## Zr (Fm-3m)
optB88-vdW results
density of states within about 0.2 eV of the Fermi level: 1.467 states/eV per atom
mean Fermi velocity: 5.070 10⁵ m/s

## Cu2 Pt1 Rh1 (I4/mmm)
r²SCAN results
density of states within about 0.2 eV of the Fermi level: 1.439 states/eV per atom
mean Fermi velocity: 2.508 10⁵ m/s
shear modulus (Hill average): 56.95 GPa
Young's modulus (Hill average): 156.8 GPa
elastic constant C11: 279.1 GPa
elastic constant C12: 181.0 GPa

## fcc Ca (Fm-3m)
WC results
density of states within about 0.2 eV of the Fermi level: 1.208 states/eV per atom
mean Fermi velocity: 3.981 10⁵ m/s

## B2 rhodium aluminide
PBEsol results
density: 8.215 g/cm³
mean distance to the nearest neighbour: 2.574 Å
lattice constant a: 2.972 Å
mean distance from the Rh site to its 8 nearest neighbours: 2.574 Å
lab value: density 8.1 g/cm³ (X-ray), a = 2.99 Å (CsCl type)

## CuScO2 (copper scandium oxide) (R-3m)
PBEsol results
volume: 10.5 Å³/atom
lab value: CuScO2 (P63/mmc): volume 12.78 Å³/atom (11 K, diffraction)

## B2 HfOs
revTPSS results
energy of formation: -0.70 eV/atom
lab value: formation enthalpy -93.4 kJ/mol

## rutile stannic oxide (P4_2/mnm), -0.75% biaxial strain in the (001) plane
TPSS results
calculated smallest direct gap: 1.039 eV
lab value: unstrained SnO2 (P42/mnm): band gap 3.5 eV (approximate)

## Mo2 Ta1 W1 (F-43m)
SevenNet-l3i5 (machine-learned potential) results
bulk modulus: 285 GPa

## rock-salt magnesia, +4.5% shear strain between [001] and [110]
r²SCAN+rVV10 results
energy relative to the unstrained cell: 9.232 meV/atom
shear stress: 7.161 GPa

## Y1 Zn1 (Pm-3m), on the lattice of YCd
LDA results
density of states within about 0.2 eV of the Fermi level: 1.169 states/eV per atom
mean Fermi velocity: 3.001 10⁵ m/s

## B2 Ga1 N2 P1 (I-4m2)
MACE-MPA-0 (machine-learned potential) results
energy of formation: -0.33 eV/atom

## rock-salt KCl (Fm-3m)
PBE results
bulk modulus: 16 GPa
lab value: bulk modulus 18 GPa (cubic, polycrystal, 293 K)